Q: What does MS2 give for beta-KBH<sub>4</sub>?
A: The a-axis length is 4.679 Å and the lattice parameter c is 6.557 Å.
Measurements on KBH4 (P42/nmc) find a = 4.684, c = 6.571 Å (diffraction).